Calculated properties

Q: What does LDA give for Si10GeCSn8 in P1 (remark: doubtful: it includes the strain energy of another functional's geometry)?
A: The formation energy is 0.21 eV/atom.

Task: estimate the MACE-MPA-0 (machine-learned potential) result for orthorhombic PtSi.
Answer: formation energy -0.69 eV/atom
Experiment gives it a formation enthalpy of -120 kJ/mol (298.15 K).

Task: estimate the PET-OMAD-S (machine-learned potential) result for CdHgZn2S4 in P3m1.
Answer: formation energy -0.59 eV/atom

Q: What does r²SCAN give for HfZrTiGeO8 in I-4 (remark: doubtful: it includes the strain energy of another functional's geometry)?
A: The formation energy is -3.23 eV/atom.

Q: What does PW91 give for AlInPAs in Pm (remark: doubtful: it includes the strain energy of another functional's geometry)?
A: The formation energy is -0.41 eV/atom.

Task: estimate the WC result for BaSrZr2O6 in Pmn21 (remark: doubtful: it includes the strain energy of another functional's geometry).
Answer: formation energy -3.36 eV/atom

Q: What does PBE+D2 give for Sc2SeTe2 in R-3m (remark: doubtful: it includes the strain energy of another functional's geometry)?
A: The formation energy is -1.30 eV/atom.

Q: What does PET-OMAD-S (machine-learned potential) give for Li2CdSnGe2 in R3m?
A: The formation energy is -0.21 eV/atom.

Q: What does PBEsol give for GaAl3As4 in Cc?
A: The formation energy is -0.40 eV/atom.

Task: estimate the PET-OMAD-S+D3(BJ) (machine-learned potential) result for GaAlP2 in P3m1.
Answer: formation energy -0.44 eV/atom

Task: estimate the vdW-DF-cx result for CoNi3H4 in Pm-3m (remark: doubtful: it includes the strain energy of another functional's geometry).
Answer: formation energy -0.07 eV/atom

Task: estimate the PBEsol result for TiSiC2 in R3m.
Answer: formation energy -0.07 eV/atom

Q: What does r2SCAN+D3(BJ) give for a nanosheet of W3MoS7Te in Cm (thickness 1 layer)?
A: The formation energy is -0.79 eV/atom.

Task: estimate the PBEsol result for Ti2CuAl in Pmmm.
Answer: formation energy -0.24 eV/atom

Q: What does PBE give for Cu3NiAl4 in Im-3m?
A: The formation energy is -0.30 eV/atom.

Task: estimate the PBEsol result for InGaO3 in R3c.
Answer: formation energy -1.79 eV/atom

Q: What does PBE+D3(BJ) give for Bi6Te5Se in P3m1?
A: The formation energy is -0.23 eV/atom.

Q: What does SevenNet-0 (machine-learned potential) give for Na5ClBr4 in I4/mmm?
A: The formation energy is -1.71 eV/atom.

Q: What does PBEsol give for CdMgZn2O4 in Pm?
A: The formation energy is -1.66 eV/atom.

Q: What does PET-OMat-S (machine-learned potential) give for Ni5Pt3GeSi7 in Pm?
A: The formation energy is -0.51 eV/atom.

Task: estimate the r²SCAN result for Ta3In5 in Im-3m (remark: doubtful: it includes the strain energy of another functional's geometry).
Answer: formation energy 0.46 eV/atom

Task: estimate the PBE result for W2MoS6 in Cm (remark: doubtful: it includes the strain energy of another functional's geometry).
Answer: formation energy -0.83 eV/atom

Q: What does LDA give for ScAlSe3 in P3m1?
A: The formation energy is -1.27 eV/atom.

Task: estimate the PBEsol result for a nanosheet of Ga6Te3Se2S.
Answer: formation energy -0.41 eV/atom

Q: What does MACE-MPA-0+D3(BJ) (machine-learned potential) give for BaSO3 in P21/m?
A: The formation energy is -2.46 eV/atom.
As measured, it has a formation enthalpy of -282.6 kcal/mol (298 K).

Task: estimate the PBE result for thortveitite-type In2Si2O7.
Answer: formation energy -2.24 eV/atom

Q: What does SevenNet-l3i5 (machine-learned potential) give for a nanosheet of WTe2 in Pmn21 (thickness 1 layer) (remark: doubtful: it includes the strain energy of another functional's geometry)?
A: The formation energy is -0.13 eV/atom.

Q: What does PBE give for Si8GeC5Sn2 in Cm?
A: The formation energy is 0.43 eV/atom.

Q: What does LDA give for In3GaSe4 in Pm (remark: doubtful: it includes the strain energy of another functional's geometry)?
A: The formation energy is -0.48 eV/atom.

Q: What does LDA give for a nanosheet of MoVS4 in Pmmn (thickness 1 layer)?
A: The formation energy is -1.08 eV/atom.

Q: What does PBE give for AlBAs2 in C2/m?
A: The formation energy is 0.01 eV/atom.

Q: What does PBE+D3 give for a nanosheet of β-MgCl2 in P-3m1 (thickness 1 layer)?
A: The formation energy is -1.99 eV/atom.